compound	symmetry	system	theory	remark	top zone-centre optical mode [cm⁻¹]	expt.
CaO₄PbV	I4mm	-	PET-OMat-S (machine-learned potential)	without LO-TO splitting	563	-
CeSbSn₂Ti₂	P4mm	-	MACE-MPA-0 (machine-learned potential)	without LO-TO splitting	191	-
Pb6SSe3Te2	P3m1	-	DFT (r2SCAN)	without LO-TO splitting	199	-
Ce₂O₃Y	P3̄m1	-	SevenNet-0 (machine-learned potential)	without LO-TO splitting	372	-
IrSn₂	Fm3̄m	2 GPa	DFT-PBE	without LO-TO splitting	148	-
MgO₂Zn	P3m1	ε_biax = +3% in the (0001) plane	DFT-PBE	without LO-TO splitting	492	-
GaInSb₂	P3m1	-	DFT-PBE	without LO-TO splitting	194	-
GaScN2	P3m1	-	DFT-PBE	without LO-TO splitting	601	-
cubic perovskite strontium titanate	-	+0.75% shear deformation between [110] and [001]	DFT-PBEsol	without LO-TO splitting	536	unstrained SrTiO3 (cubic perovskite, Pm-3m): highest zone-centre phonon = 546 cm⁻¹ (earlier experimental reports)
Ba₂LaO₆Ta	R3̄	ε_biax = +1.5% in the (0001) plane	PET-OMAD-S (machine-learned potential)	without LO-TO splitting	725	-
titanium monosilicide	Cmmm	+0.8% uniaxial deformation along [001]	PET-MAD-S 1.6 (machine-learned potential)	without LO-TO splitting	357	-
rock-salt rubidium chloride	-	lattice fixed to that of KCl	MACE-MPA-0 (machine-learned potential)	without LO-TO splitting	132	RbCl (Fm-3m): highest zone-centre phonon = 118 cm⁻¹ (film, far-infrared transmission)